Cl1 La1 Se1 [Pnma], (100) surface plane, 15.0 Å film by DFT (LDA) => electron affinity 4.91 eV
B2 ScCo by PBEsol+SOC => magnetic moment per atom 0.05 Bohr magnetons per atom
silver aluminum telluride (AgAlTe2) [I-42d], Rh replacing Al (RhAl), 1 in 8 by N12 (remark: doubtful: it includes the strain energy of another functional's geometry) => substitutional energy 1.91 eV
Ga7AlP7As [Cm], Sb substituting for P (site 1 of 7), 1 in 14 by DFT-HSE06 => calculated width of the largest electronic gap close to EF 1.703 eV, calculated energy gap between occupied and unoccupied states 1.703 eV
Ba1 S3 Sn1 [C2/m] by mTASK => photon energy at which the absorption coefficient reaches 10 μm⁻¹ 3.933 eV, reflectance at 589 nm 12.84 %, n(589 nm) 2.116, k (589 nm) 0.000, n(193 nm) 2.348, k (193 nm) 1.020
ordered In0.2Ga0.8Sb [Imm2] by SevenNet-l3i5 (machine-learned potential) (remark: without LO-TO splitting) => highest optical phonon frequency at Γ 184 cm^-1
Al2 Ga1 N3 [I-4m2], (100) surface plane, 4.7 Å film by HISS => calculated minimum direct energy gap 3.547 eV; vs measured: Al2 Ga1 N3 (alloy, P63mc): band gap 4.87 eV (film, optical transmittance and reflectance)
BaMg2Bi2 [I4/mmm], (101) surface, 17.6 Å film by mBEEF => calculated band gap 0.69 eV
Ag4 Mo1 O8 W1 [F-43m] by DFT (LDA) (remark: doubtful: it includes the strain energy of another functional's geometry) => E_form -1.35 eV/atom
Ba1 Sn3 [P6_3/mmc], (0001) surface plane, 8.1 Å film by PET-OMAD-S (machine-learned potential) => γ_surf 0.40 J/m2
Al3 Sr2 Zn1 [Cm], La replacing Sr (LaSr) (site 2 of 2), 1 in 8 by N12 => DOS near EF (about ±0.4 eV) 0.443 states/eV per atom
ordered PtS0.25Se1.75 [P3m1], neutral Li interstitial defect (Li_i), 36-atom cell by HSE06+D3(BJ) => DOS near EF (about ±0.4 eV) 0.236 states/eV per atom